DFT results

Formula  Space group  System  Theory  Remark  Magnetic moment [μB per atom]  expt.
L11 CuNi  -  (101̄0) surface plane, film thickness 3.6 Å  PBEsol  doubtful  0.2  -
dhcp Co  -  -  rVV10  -  1.6  Co (phase not stated): saturation moment per atom 1.72 μB (at absolute zero)
FeCo  P2₁/m, monoclinic  -  LDA  -  2.1  FeCo (Pm-3m): saturation moment per atom 2.4 μB (nearly complete atomic order)
NiCoFe₂  P4/mmm, tetragonal  (1 1 0) surface plane, film thickness 6.8 Å  LDA  -  1.6  -
IrCoW  Imma, orthorhombic  -  r2SCAN  -  0.5  -
TaVSn2S8  -  sheet  WC  -  0.1  -
MnCoP  Pnma  -  WC  -  1.0  saturation moment per atom 1.01 μB (powder, magnetization)
Mn₃Ge  Pm3̄m, cubic  -  WC  -  1.3  Mn3Ge (D0_22, I4/mmm): saturation moment per atom 0.23 μB (298 K, composition Mn3.4Ge)
Ti6NbMoCo16  I-42m  -  PBEsol  -  0.2  -
TiBrCl  P4/nmm  (100) surface, 11.0 Å film  WC  -  0.7  -
Ni₃Cr  I4/mmm, tetragonal  (1 0 0) surface plane, film thickness 6.9 Å  PBEsol  not the ground state  0.4  -
Ir₂CoMn₃Ge₆  Cmmm, orthorhombic  -  LDA  -  0.4  -
MnBi  P63/mmc  (11-20) surface, 4.1 Å film  PBEsol  -  1.5  -
Co₂Fe₃  Fmmm, orthorhombic  (0 1 0) surface plane, film thickness 7.9 Å  PBEsol  -  2.2  -
bcc Fe  Im-3m  -  LDA  -  2.2  saturation moment per atom 2.2 μB (bcc)
CeAsS  P4/nmm, tetragonal  (1 0 0) surface plane, film thickness 5.9 Å  r2SCAN  -  0.2  -
CrTi₃CN₃  Cm, monoclinic  -  r2SCAN  -  0.2  -
NiFe₃B₄  Pmn2₁, orthorhombic  -  revPBE  -  0.3  -
NiMnP  Pnma, orthorhombic  (0 1 0) surface plane, film thickness 3.4 Å  PBE  -  1.1  -
Ni  -  (110) surface slab, about 7 Å thick, with iron in place of the outermost nickel  PBEsol  -  1.4  -
Ni₆CoMn  P4/mmm, tetragonal  -  PBEsol  -  1.1  -
PtCoO2  R-3m  (11-20) surface, 8.4 Å film  LDA  -  0.1  -
SnFe₃  Fm3̄m, cubic  (1 1 0) surface plane, film thickness 4.2 Å  PBEsol  -  1.8  -
Al₂NiCo  P4/mmm, tetragonal  (1 1 0) surface plane, film thickness 6.1 Å  LDA  -  0.0  -
TaFe3  Fm-3m  -  WC  -  1.2  -
SnFe₂Ge  P6̄m2, hexagonal  -  PBE  -  0.7  -
NbN  -  (101̄0) surface slab, about 10 Å thick, with molybdenum in place of the outermost niobium  HSE06  -  0.2  -
TiNbO4  Pnc2  -  PBE  -  0.1  -
W₃MnCo₄P₄  Pm, monoclinic  -  PBE  -  0.3  -
Mn₂SrAs₂  P3̄m1, trigonal  (112̄0) surface plane, film thickness 4.0 Å  PBE  not the ground state  1.4  -
CrTiO₄  Cmmm, orthorhombic  (0 1 0) surface plane, film thickness 6.5 Å  WC  -  0.3  -
PdFeSi₄  R3̄m, rhombohedral  (112̄0) surface plane, film thickness 3.8 Å  LDA  -  0.1  -